LDA run on SnBi2Te4 (space group R-3m) finished: calculated band gap = 0.39 eV
HSE run on TiMo2Ga (space group P4/mmm) finished: density of states within about 0.2 eV of the Fermi level = 0.424 states/eV per atom
HSE run on rhombohedral CdTiBr₆ (space group No. 148) finished: electron effective mass = 0.93 electron masses
MACE-MPA-0 (machine-learned potential) run on Ba2ZnO2Br2 (space group C2/m) finished: volume = 26.1 Å³ per atom
vdW-DF2 run on NiAu2Cu (space group Pmmm) finished: volume = 16.4 Å³ per atom
GGA-PBEsol run on BeAgAuSiS4 (space group I-4) finished: mean electronic relative permittivity = 7.750, long-wavelength refractive index (mean over directions) = 2.784, birefringence (extraordinary less ordinary index) = -0.092
rVV10 run on monoclinic lithium metaborate (space group No. 15) finished: calculated band gap = 5.36 eV; vs lab value: LiBO2 (P21/c): optical gap 7.56 eV (vacuum-UV transmission cutoff)
LDA run on PtNiCuRu (space group Pmmm) finished: density of states within about 0.4 eV of the Fermi level = 1.451 states/eV per atom
HSE run on SnGe4C (space group Imm2), at 3 GPa finished: density of states within about 0.2 eV of the Fermi level = 0.068 states/eV per atom
r²SCAN run on tetragonal Ac₂SeSBr₂ (space group No. 115), +0.5% (001) biaxial strain finished: lowest optical phonon at the zone centre (negative if imaginary) = 53.54 cm⁻¹, mean electronic relative permittivity = 4.543, long-wavelength refractive index (mean over directions) = 2.132, birefringence (extraordinary less ordinary index) = -0.105
r²SCAN+rVV10 run on tetragonal Sc₂MnAuC (space group No. 123), under 4 GPa (remark: not the ground state) finished: calculated band gap = 0.00 eV
GGA-PBEsol run on trigonal WTi₅C₄Si₂ (space group No. 156) finished: formation energy = -0.81 eV per atom
GGA-PBEsol run on monoclinic KRbTlI₃ (space group No. 15) finished: formation energy = -1.34 eV per atom
r²SCAN run on KBaSc2O6 (space group P4/mmm) finished: formation energy = -2.52 eV per atom
HISS run on Ca4AlAs (space group P4/mmm) finished: density of states within about 0.2 eV of the Fermi level = 0.252 states/eV per atom
r²SCAN run on trigonal Mg₂HgZn₅Se₈ (space group No. 156), ε = +3% along [112̄0], all other strain components zero finished: calculated band gap = 0.95 eV
PET-OMAD-S+D3(BJ) (machine-learned potential) run on chalcopyrite ZGP (remark: without LO-TO splitting) finished: highest zone-center phonon = 400 cm⁻¹; vs lab value: highest zone-centre phonon 399 cm⁻¹ (optical phonon spectroscopy)
GGA-PBEsol run on cubic Hf₂PdGa (space group No. 225) (remark: doubtful) finished: mean Fermi velocity = 2.192 10⁵ m/s
HISS run on cubic Ag₃SO₄F (space group No. 215), under 4 GPa finished: calculated smallest direct gap = 4.782 eV
LDA run on rhombohedral AgCl₃ (space group No. 166) (remark: doubtful: it relaxed to a cell whose proportions differ from the given one's by over 8%) finished: volume = 23.5 Å³ per atom
HSE run on cubic Ca₃SiO (space group No. 221) finished: highest zone-centre vibration of the computed cell = 394.2 cm⁻¹
r²SCAN run on orthorhombic Y₂Mn₄Sn₃Si (space group No. 38) (remark: not the ground state; doubtful: the cells may be in different spin or electronic states, so their differences needn't come from the stated change) finished: mean distance from Si to its 5 nearest neighbours = 2.511 Å
r²SCAN run on monoclinic Mg₂Al₃InO₈ (space group No. 8) finished: density = 4.757 g/cm³, mean distance to the nearest neighbour = 1.928 Å, lattice constant a = 9.434 Å, lattice constant b = 2.846 Å, lattice constant c = 9.682 Å, β of the conventional cell = 90.81 °
optB88-vdW run on orthorhombic BaO₃ (space group No. 41), under 5 GPa finished: lowest optical phonon at the zone centre (negative if imaginary) = -31.76 cm⁻¹